Calculated properties

LaYO3 (lanthanum yttrium oxide) (P3m1) (under uniaxial strain of +1.5% in the [0001] direction, other dimensions fixed) was studied in PBEsol (remark: without LO-TO splitting), where its highest optical phonon frequency at Γ equals 487 cm^-1.
GeWO5 (Amm2) was studied in PBE (remark: doubtful), where its density of electronic states g(E) within roughly 0.4 eV on either side of the Fermi level equals 0.111 states/eV per atom.
RhO2 (rhodium dioxide) (I4_1/amd) was studied in PBE, where its E_form equals -0.6 eV/atom. Experimentally, RhO2 (P42/mnm) has a formation enthalpy of -0.846 eV per atom (extrapolated from measurements at 850 to 1,050 K, at 298 K, from a solid-state electrochemical cell's emf).
Ag2CuO3 (C2/c) (+4.5% uniaxial strain along [100]) was studied in PBEsol, where its a-axis lattice constant equals 12.04 Å, its lattice parameter b equals 4.381 Å, its c-axis lattice parameter equals 6.583 Å, its mass density equals 6.998 g/cm³, its mean nearest-neighbour distance equals 1.981 Å and its shortest center-to-vertex distance in the Cu coordination polyhedron equals 1.912 Å.
Within r2SCAN, L12 NbIr3 is found to have a V/N of 15 A^3/atom. In the lab, NbIr3 (Pm-3m) shows a volume of 14.72 Å³/atom (diffraction).
Within LDA, Zr5Nb3 (Pm) (lattice parameters set to Ti5Nb3 values) is found to have a mean nearest-neighbour distance of 2.632 Å and a mean Zr-site bond distance (CN = 12) of 2.889 Å.
LiMn4Ni3O12 (R-3) was studied in PBE+U, where its E_form equals -1.5 eV/atom.
HgSnS2 (P-6m2) was studied in r2SCAN+rVV10, where its density of electronic states g(E) within roughly 0.2 eV on either side of the Fermi level equals 0.178 states/eV per atom.
rhombohedral antimony triselenide was studied in PBE+D3(BJ), where its lowest zone-center optical phonon frequency (negative if imaginary) equals 54.69 cm^-1.
Within PBE, Tb2BiO2 (I4/mmm) (biaxially strained by -1.5% in the (100) plane) is found to have a V/N of 21 A^3/atom.
Ge9C (Cm) (biaxially strained by +1.5% in the (010) plane) was studied in PBEsol, where its calculated band-gap energy equals 0.0 eV.
Within HSE06@PBE, ordered AlSe0.625S0.375 (Cm) is found to have a calculated lowest direct band-gap energy E_dir of 2.149 eV.
Within PET-OMat-S (machine-learned potential), TaNb2P3 (P-6m2) is found to have a modulus of rigidity (Hill average) of 118.7 GPa, a VRH-averaged elastic modulus E of 294.6 GPa, an elastic constant C11 of 273.7 GPa, an elastic constant C12 of 122.0 GPa, an elastic constant C13 of 129.0 GPa and an elastic constant C33 of 439.1 GPa.
Within PET-MAD-S 1.6 (machine-learned potential), HfZr2Nb2N5 (Cm) (+3% strain applied along the [010] axis) is found to have a V/N of 12 A^3/atom.
MnWSb2 (P-3m1) was studied in PBE, where its mass density equals 9.704 g/cm³, its mean nearest-neighbour distance equals 2.737 Å, its a-axis lattice constant equals 4.029 Å, its c-axis lattice parameter equals 5.870 Å and its mean Mn-site bond distance (CN = 8) equals 2.776 Å.
A two-dimensional crystal of HfSeO (ε_biax = +0.5% in plane) was studied in PBE (remark: doubtful), where its CBM depth below vacuum equals 2.5 eV.
Sn2Ge5Si5 (P3m1) was studied in MACE-MPA-0 (machine-learned potential), where its bulk modulus equals 70 GPa.
Within PBEsol, BiS2 (C2/m) (+0.8% uniaxial strain along [100]) is found to have a longest S–neighbour distance in the first coordination sphere of 2.820 Å and a mean ε_trans of -0.284 %.
Within PET-OMAD-S (machine-learned potential), Mg4SnSeTe4 (R3m) is found to have a lowest zone-center optical phonon frequency (negative if imaginary) of 43.54 cm^-1.
Within vdW-DF-cx, a two-dimensional crystal of Mo2Se2TeS (ε_biax = +3% in plane) is found to have a calculated band-gap energy of 0.0 eV.
Al2GaBAs4 (P-42m) (biaxially strained by +2.4% in the (001) plane, cell otherwise fixed) was studied in PBEsol, where its electron effective mass equals 0.21 m₀.
Within PBEsol, TiMoN2 (Cc) (biaxially strained by -0.75% in the (100) plane) is found to have a V/N of 10 A^3/atom.
ordered Sn0.2Ge0.2Si0.6 (R3m) (biaxially strained by +2% in the (0001) plane) was studied in PBE, where its density of electronic states g(E) within roughly 0.2 eV on either side of the Fermi level equals 0.033 states/eV per atom, its total energy per atom referenced to zero strain equals 8.887 meV per atom and its average in-plane stress (σxx + σyy)/2 (tensile > 0) equals 2.859 GPa.
ordered Ga0.5Al1.5O3 (Cm) (+1.6% strain applied along the [001] axis) was studied in PBE, where its electron effective mass equals 0.35 m₀.